| crystal | space group | system | method | mean atomic volume [A^3/atom] | expt. |
|---|---|---|---|---|---|
| Al5As2Sb3 | R3m | - | GGA-PBE | 27.5 | - |
| L10 PtPd | P4/mmm, #123 | +0.75% biaxial strain in the (001) plane | EAM (force field) | 14.8 | - |
| TiCo2Be | Fm-3m, #225 | - | PET-OMat-S (machine-learned potential) | 10.9 | - |
| Chevrel-phase Mo6InSe8 | R-3 | +2% biaxial strain in the (0001) plane | GGA-PBEsol | 21.0 | - |
| LuGaO3 | P63cm, #185 | - | r2SCAN meta-GGA | 11.8 | - |
| Mo3C2P | R32, #155 | -1% biaxial strain in the (0001) plane | PET-OMat-S (machine-learned potential) | 11.7 | - |
| Gd3Nd2Sb3 | P63/mcm, #193 | - | PBE+U | 29.7 | - |
| WRu | R-3m, #166 | - | r2SCAN meta-GGA | 14.8 | - |
| Mn3SSe2 | C2/m, #12 | +1.5% biaxial strain in the (010) plane | MACE-MPA-0 (machine-learned potential) | 19.5 | - |
| Sn2S2SeTe | P3m1, #156 | P3m1 order with 40% unlike pairs | PBE+D3(BJ) | 25.0 | - |
| Cr2WMoN4 | P3m1 | +1.6% biaxial strain in the (0001) plane | GGA-PBE | 9.4 | - |
| elpasolite Cs2LiYCl6 | Fm-3m | - | DFT-LDA | 26.0 | volume 28.82 Å³/atom (diffraction) |